{"formula": "CoSO4", "sg": "Cmcm", "case": "-1.2% biaxial strain in the (100) plane", "xc": "r2SCAN", "a-axis lattice constant [angstrom]": 5.223, "length of lattice vector b [angstrom]": 7.765, "c-axis length [angstrom]": 6.421, "crystallographic density Dx [g/cc]": 3.953, "⟨dNN⟩ [angstrom]": 1.559, "shortest bond length from S to its first coordination sphere [angstrom]": 1.458, "experiment": "CoSO4 (Cmcm): a = 5.198 Å (298 K, powder X-ray diffraction, on the paper's own axes); unstrained CoSO4 (α, Cmcm): density 3.86 g/cm³ (298 K, crystallographic)"}
{"formula": "titania-II", "xc": "PBEsol", "a-axis lattice constant [angstrom]": 4.541, "length of lattice vector b [angstrom]": 5.498, "c-axis length [angstrom]": 4.886, "crystallographic density Dx [g/cc]": 4.349, "⟨dNN⟩ [angstrom]": 1.871, "shortest bond length from O to its first coordination sphere [angstrom]": 1.871, "experiment": "a = 4.531, b = 5.501, c = 4.906 Å (powder, on the paper's own axes), density 4.39 g/cm³ (srilankite)"}
{"formula": "spinel disodium molybdate", "case": "(111) plane strained biaxially by +0.75%", "xc": "PBE", "a-axis lattice constant [angstrom]": 9.246, "crystallographic density Dx [g/cc]": 3.461, "⟨dNN⟩ [angstrom]": 1.972, "shortest bond length from Na to its first coordination sphere [angstrom]": 2.426, "longest center-to-vertex distance in the Na coordination polyhedron [angstrom]": 2.447, "strain along the (111) plane normal [%]": -0.556, "experiment": "unstrained Na2MoO4 (Fd-3m): a = 9.108 Å (298 K); unstrained Na2MoO4 (cubic, H1_1 type, Fd-3m): density 3.6 g/cm³"}
{"formula": "tetragonal Mn3Al", "sg": "I4/mmm", "case": "(001) plane strained biaxially by -2%", "xc": "PBEsol", "a-axis lattice constant [angstrom]": 3.677, "c-axis length [angstrom]": 7.012, "crystallographic density Dx [g/cc]": 6.720, "⟨dNN⟩ [angstrom]": 2.540, "shortest bond length from Al to its first coordination sphere [angstrom]": 2.540, "longest center-to-vertex distance in the Al coordination polyhedron [angstrom]": 2.600}
{"formula": "rock-salt magnesium sulphide", "case": "under 10 GPa pressure", "xc": "PBE", "a-axis lattice constant [angstrom]": 5.040, "crystallographic density Dx [g/cc]": 2.925, "⟨dNN⟩ [angstrom]": 2.520, "shortest bond length from Mg to its first coordination sphere [angstrom]": 2.520, "longest center-to-vertex distance in the Mg coordination polyhedron [angstrom]": 2.520, "relative volume variation [%]": -10.18, "experiment": "MgS (cubic, Fm-3m) at ambient pressure: a = 5.2 Å (298 K), density 2.68 g/cm³ (theoretical density)"}
{"formula": "hexagonal tantalum monophosphide", "sg": "P-6m2", "xc": "r2SCAN", "a-axis lattice constant [angstrom]": 3.318, "c-axis length [angstrom]": 3.315, "crystallographic density Dx [g/cc]": 11.13, "⟨dNN⟩ [angstrom]": 2.533, "smallest separation between any tantalum atom and another atom [angstrom]": 2.533, "experiment": "TaP (I41md): density 11.1 g/cm³"}
{"formula": "Fe2O3", "sg": "R-3c", "xc": "PBEsol", "a-axis lattice constant [angstrom]": 4.712, "c-axis length [angstrom]": 13.21, "crystallographic density Dx [g/cc]": 6.265, "⟨dNN⟩ [angstrom]": 1.871, "shortest bond length from Fe to its first coordination sphere [angstrom]": 1.871, "longest center-to-vertex distance in the Fe coordination polyhedron [angstrom]": 1.944, "experiment": "Fe2O3 (hexagonal, R-3c): density 5.25 g/cm³ (298 K)"}
{"formula": "rhombohedral Pd3In3Sn2", "sg": "R3m", "case": "under 4 GPa pressure", "xc": "PBE", "a-axis lattice constant [angstrom]": 4.497, "c-axis length [angstrom]": 29.16, "crystallographic density Dx [g/cc]": 8.792, "⟨dNN⟩ [angstrom]": 2.775, "shortest bond length from In to its first coordination sphere [angstrom]": 2.715, "longest center-to-vertex distance in the In coordination polyhedron [angstrom]": 3.562}
{"formula": "HfVO2S2", "sg": "Cmmm", "case": "at 16 GPa", "xc": "PBEsol", "a-axis lattice constant [angstrom]": 6.420, "length of lattice vector b [angstrom]": 8.306, "c-axis length [angstrom]": 3.009, "crystallographic density Dx [g/cc]": 6.739, "⟨dNN⟩ [angstrom]": 2.049, "⟨d⟩ from the V site to its 4 NNs [angstrom]": 1.904}
{"formula": "rhombohedral Sb", "sg": "R-3m", "case": "-0.75% uniaxial strain along [1-100]", "xc": "PBE", "a-axis lattice constant [angstrom]": 4.355, "c-axis length [angstrom]": 11.52, "crystallographic density Dx [g/cc]": 6.379, "⟨dNN⟩ [angstrom]": 2.944, "shortest bond length from Sb to its first coordination sphere [angstrom]": 2.944, "longest center-to-vertex distance in the Sb coordination polyhedron [angstrom]": 3.420, "experiment": "unstrained Sb (R-3m): a = 4.31, c = 11.279 Å (powder, 298 K), density 6.7 g/cm³ (cast)"}
{"formula": "monoclinic Al3NPSb", "sg": "Cm", "case": "+1.5% uniaxial deformation along [100]", "xc": "r2SCAN", "a-axis lattice constant [angstrom]": 12.76, "length of lattice vector b [angstrom]": 3.678, "c-axis length [angstrom]": 5.260, "crystallographic density Dx [g/cc]": 3.674, "⟨dNN⟩ [angstrom]": 2.123, "shortest bond length from P to its first coordination sphere [angstrom]": 2.351}
{"formula": "Lu3Co3Bi4", "sg": "I-43d", "xc": "PBE", "a-axis lattice constant [angstrom]": 9.626}
{"formula": "α-ditantalum carbide", "sg": "P-3m1", "case": "(0001) plane strained biaxially by -1%", "xc": "PBEsol", "a-axis lattice constant [angstrom]": 3.067, "c-axis length [angstrom]": 4.953, "crystallographic density Dx [g/cc]": 15.39, "⟨dNN⟩ [angstrom]": 2.171, "shortest bond length from Ta to its first coordination sphere [angstrom]": 2.171, "longest center-to-vertex distance in the Ta coordination polyhedron [angstrom]": 2.171, "experiment": "unstrained Ta2C (P-3m1): density 15.1 g/cm³ (298 K); unstrained Ta2C (α, hexagonal, P-3m1): a = 3.091 Å"}
{"formula": "CaCu5-type LaCo5", "xc": "PBE", "a-axis lattice constant [angstrom]": 5.036, "c-axis length [angstrom]": 3.957, "crystallographic density Dx [g/cc]": 8.285, "⟨dNN⟩ [angstrom]": 2.530, "shortest bond length from Co to its first coordination sphere [angstrom]": 2.455, "longest center-to-vertex distance in the Co coordination polyhedron [angstrom]": 2.518, "experiment": "a = 5.108, c = 3.95 Å (degassed, hydrogen removed), density 8.03 g/cm³ (approximate)"}
{"formula": "monoclinic ordered CdS0.75Se0.25", "sg": "Cm", "case": "under 2 GPa pressure", "xc": "PBE", "a-axis lattice constant [angstrom]": 15.48, "length of lattice vector b [angstrom]": 4.196, "c-axis length [angstrom]": 7.264, "crystallographic density Dx [g/cc]": 4.978, "⟨dNN⟩ [angstrom]": 2.553, "shortest bond length from Se to its first coordination sphere [angstrom]": 2.622}
{"formula": "monoclinic Fe2P3O10", "sg": "P21/m", "xc": "PBE+U", "a-axis lattice constant [angstrom]": 4.748, "length of lattice vector b [angstrom]": 8.521, "c-axis length [angstrom]": 8.983, "angle between the a and c axes of the conventional cell [°]": 97.70}
{"formula": "SbTeI", "sg": "P21/c", "xc": "PBE+D3(BJ)", "remark": "doubtful", "a-axis lattice constant [angstrom]": 7.334}
{"formula": "trigonal ordered ZnS0.5Se0.5", "sg": "P3m1", "xc": "LDA", "a-axis lattice constant [angstrom]": 3.839, "c-axis length [angstrom]": 6.317, "crystallographic density Dx [g/cc]": 4.981, "⟨dNN⟩ [angstrom]": 2.327, "shortest bond length from S to its first coordination sphere [angstrom]": 2.297, "longest center-to-vertex distance in the S coordination polyhedron [angstrom]": 2.329}
{"formula": "tetragonal Pb2ZrTaO6", "sg": "P4/mmm", "case": "(001) plane strained biaxially by -0.75%", "xc": "r2SCAN", "a-axis lattice constant [angstrom]": 5.777, "c-axis length [angstrom]": 4.128, "crystallographic density Dx [g/cc]": 9.431, "⟨dNN⟩ [angstrom]": 2.190, "shortest bond length from O to its first coordination sphere [angstrom]": 1.986, "longest center-to-vertex distance in the O coordination polyhedron [angstrom]": 2.100}
{"formula": "hexagonal GdFe4C", "sg": "P6/mmm", "xc": "PBE+U", "a-axis lattice constant [angstrom]": 5.097, "c-axis length [angstrom]": 6.787}
{"formula": "CdS", "sg": "P63mc", "case": "at 4.5 GPa", "xc": "PBE", "a-axis lattice constant [angstrom]": 4.093, "c-axis length [angstrom]": 33.40, "crystallographic density Dx [g/cc]": 4.951, "⟨dNN⟩ [angstrom]": 2.506, "shortest bond length from S to its first coordination sphere [angstrom]": 2.505, "longest center-to-vertex distance in the S coordination polyhedron [angstrom]": 2.507, "experiment": "CdS (hexagonal, P63mc) at ambient pressure: density 4.8 g/cm³"}
{"formula": "tetragonal Sr2RuNbO6", "sg": "P4/mmm", "case": "(001) plane strained biaxially by -1.5%", "xc": "PBE", "a-axis lattice constant [angstrom]": 3.972, "c-axis length [angstrom]": 8.034, "crystallographic density Dx [g/cc]": 6.096, "⟨dNN⟩ [angstrom]": 2.123, "shortest bond length from Ru to its first coordination sphere [angstrom]": 1.986, "longest center-to-vertex distance in the Ru coordination polyhedron [angstrom]": 2.046}
{"formula": "tetragonal TeMoO6", "sg": "P4/mmm", "case": "under 5 GPa pressure", "xc": "PBE", "a-axis lattice constant [angstrom]": 5.329, "c-axis length [angstrom]": 3.770, "crystallographic density Dx [g/cc]": 4.955, "⟨dNN⟩ [angstrom]": 1.883, "shortest bond length from Mo to its first coordination sphere [angstrom]": 1.882, "longest center-to-vertex distance in the Mo coordination polyhedron [angstrom]": 1.885}
{"formula": "trigonal disilicon carbide", "sg": "P3m1", "case": "under 4 GPa pressure", "xc": "PBEsol", "a-axis lattice constant [angstrom]": 3.024, "c-axis length [angstrom]": 18.56, "crystallographic density Dx [g/cc]": 3.080, "⟨dNN⟩ [angstrom]": 1.970, "shortest bond length from Si to its first coordination sphere [angstrom]": 1.858, "longest center-to-vertex distance in the Si coordination polyhedron [angstrom]": 2.520}
{"formula": "NbCr2ZrP4", "sg": "Pm", "case": "at 6 GPa", "xc": "PBE", "a-axis lattice constant [angstrom]": 5.819, "length of lattice vector b [angstrom]": 3.447, "c-axis length [angstrom]": 6.356, "crystallographic density Dx [g/cc]": 5.626, "⟨dNN⟩ [angstrom]": 2.414, "⟨d⟩ from the Zr site to its 6 NNs [angstrom]": 2.568}
{"formula": "trigonal ordered TaS0.25Se1.75", "sg": "P3m1", "xc": "PBE+D3(BJ)", "a-axis lattice constant [angstrom]": 3.410, "c-axis length [angstrom]": 24.74, "crystallographic density Dx [g/cc]": 8.724, "⟨dNN⟩ [angstrom]": 2.573}
{"formula": "monoclinic Pt2Ni2GeSi3", "sg": "Pm", "xc": "PBEsol", "a-axis lattice constant [angstrom]": 5.383, "length of lattice vector b [angstrom]": 3.475, "c-axis length [angstrom]": 5.849, "crystallographic density Dx [g/cc]": 10.09, "⟨dNN⟩ [angstrom]": 2.327, "angle between the a and c axes of the conventional cell [°]": 90.34}
{"formula": "orthorhombic V2TaMoO8", "sg": "Cmmm", "case": "-2.25% uniaxial deformation along [100]", "xc": "PBE", "a-axis lattice constant [angstrom]": 6.458, "length of lattice vector b [angstrom]": 6.684, "c-axis length [angstrom]": 6.043, "crystallographic density Dx [g/cc]": 6.453, "⟨dNN⟩ [angstrom]": 1.970, "shortest bond length from Mo to its first coordination sphere [angstrom]": 1.942}
{"formula": "hexagonal niobium monophosphide", "sg": "P-6m2", "xc": "r2SCAN", "a-axis lattice constant [angstrom]": 3.332, "c-axis length [angstrom]": 3.323, "crystallographic density Dx [g/cc]": 6.437, "⟨dNN⟩ [angstrom]": 2.542, "shortest bond length from Nb to its first coordination sphere [angstrom]": 2.542, "longest center-to-vertex distance in the Nb coordination polyhedron [angstrom]": 2.542, "experiment": "NbP (β, I41md): density 6.54 g/cm³ (X-ray)"}
{"formula": "monoclinic GeSi2N4", "sg": "Pm", "case": "under 15 GPa pressure", "xc": "PBEsol", "a-axis lattice constant [angstrom]": 7.567, "length of lattice vector b [angstrom]": 2.925, "c-axis length [angstrom]": 7.662, "crystallographic density Dx [g/cc]": 4.165, "⟨dNN⟩ [angstrom]": 1.730, "shortest bond length from N to its first coordination sphere [angstrom]": 1.702}
{"formula": "hexagonal Ta2V3Si", "sg": "P63/mmc", "xc": "PBE", "a-axis lattice constant [angstrom]": 4.945, "c-axis length [angstrom]": 8.371}
{"formula": "Ba2N", "sg": "R-3m", "case": "at 0.5 GPa", "xc": "PBE", "a-axis lattice constant [angstrom]": 3.998, "c-axis length [angstrom]": 22.46, "crystallographic density Dx [g/cc]": 4.627, "⟨dNN⟩ [angstrom]": 2.748, "shortest bond length from Ba to its first coordination sphere [angstrom]": 2.748, "longest center-to-vertex distance in the Ba coordination polyhedron [angstrom]": 2.748, "experiment": "Ba2N (R-3m) at ambient pressure: a = 4.029, c = 22.425 Å (293 K, diffraction)"}